Simulation summary

crystal; symmetry; system; method; remark; result; observed
Nb2Ti3C2N3; #160; (0001) in-plane biaxial strain of +2.25%; PBE; -; "density of states within about 0.2 eV of the Fermi level 0.401 states/eV per atom; energy relative to the unstrained cell 15.59 meV/atom; mean in-plane stress, positive in tension 10.74 GPa"; -
Ga2AlPAs2; Pm; -; r2SCAN+rVV10; doubtful; electron effective mass 0.20 m_e; -
wurtzite BP; P63mc; +0.5% biaxial strain in the (0001) plane; SCAN; -; "hole mass (harmonic mean over directions) 0.355 m_e; energy relative to the unstrained cell 0.854 meV/atom; mean in-plane stress, positive in tension 2.438 GPa"; -
WZr2HfN4; #156; P = 4.5 GPa; LDA; -; density of states within about 0.2 eV of the Fermi level 0.447 states/eV per atom; -
ordered Ta0.4Nb0.6P; #166; -; PET-OMAD-S (machine-learned potential); -; "elastic constant C44 110.5 GPa; Poisson's ratio (Hill average) 0.329; longitudinal speed of sound in a polycrystal 5.657 km/s; transverse speed of sound in a polycrystal 2.857 km/s; elastic Debye temperature 378.6 K"; -
AuSbS2; #160; -; PBEsol; -; volume 22.4 Å³/atom; -
V3B4; Immm; +0.8% biaxial strain in the (001) plane; PBEsol; -; "lattice constant a 2.989 Å; lattice constant b 3.039 Å; lattice constant c 13.11 Å; density 5.469 g/cm³; mean distance to the nearest neighbour 1.953 Å; shortest distance from B to its first shell of neighbours 1.724 Å"; "V3B4 (Immm): a = 2.982, b = 3.06, c = 13.225 Å (295 K, diffraction, on the paper's own axes); unstrained V3B4 (Cr3B4 type, Immm): density = 5.35 g/cm³"
ordered Ti0.5Zr0.5S2; #156; uniaxial strain ε = +1.5% along [11-20]; PET-MAD-S 1.6+D3(BJ) (machine-learned potential); -; volume 21.4 Å³/atom; -
Al3GaAs4; P-43m; -0.75% biaxial strain in the (111) plane; HSE06; -; calculated band gap 1.86 eV; unstrained Ga0.25Al0.75As (alloy, F-43m): band gap = 2.0 eV (300 K, indirect, Schottky barrier photoresponse)
AgNi; #65; -; r²SCAN; -; magnetic moment 0.22 μB/atom; -
AlGaIn6N8; #156; -; PBE; -; hole mass (harmonic mean over directions) 0.159 m_e; -
AgNb2LiO6; #155; uniaxial strain ε = +2% along [0001]; PBEsol; -; "lattice constant a 5.299 Å; lattice constant c 14.06 Å; density 5.777 g/cm³; mean distance to the nearest neighbour 2.023 Å; shortest distance from Nb to its first shell of neighbours 1.984 Å; longest distance from Nb to its first shell of neighbours 2.000 Å"; -
NiPt2Fe; #123; (110) in-plane biaxial strain of +3%; PBEsol; -; magnetic moment 1.20 μB/atom; -
Ni2Pt; #71; -; PBE; -; "density of states within about 0.2 eV of the Fermi level 1.514 states/eV per atom; mean Fermi velocity 2.675 10⁵ m/s; spin polarisation near the Fermi level -73.85 %; largest spin moment on one atom 0.759 μB"; -
SnPbCa2O6; #87; -; PBE; -; formation energy -1.82 eV/atom; -
hexagonal lanthanum oxysulphide; -; (11-20) in-plane biaxial strain of +2.4%; PET-OMat-S (machine-learned potential); without LO-TO splitting; highest zone-center phonon 380 cm-1; -
SnSrAg2S4; #12; -; PBEsol; doubtful; density of states within about 0.2 eV of the Fermi level 0.274 states/eV per atom; -
Cu2Ni; #225; -; PBE; -; "density 7.446 g/cm³; mean distance to the nearest neighbour 2.378 Å; lattice constant a 5.493 Å; mean distance from the Cu site to its 4 nearest neighbours 2.378 Å"; -
calcite-type ScBO3; R-3c; -; HSEsol; -; calculated band gap 6.32 eV; -
VMnZn6; P4/mmm; -2.4% biaxial strain in the (001) plane; AM05; doubtful; "density of states within about 0.2 eV of the Fermi level 0.427 states/eV per atom; spin polarisation near the Fermi level 3.99 %; largest spin moment on one atom 2.323 μB"; -
CoFeSi2; #4; -; PBEsol; -; magnetic moment 0.25 μB/atom; -
CoPtNi2; P2/m; -; LDA; -; magnetic moment 0.87 μB/atom; -
Li2PbSbBi; P4mm; -; MS2; -; formation energy -0.09 eV/atom; -
ScLa3O6; #146; (0001) in-plane biaxial strain of +1.6%; B3LYP; -; calculated smallest direct gap 5.587 eV; -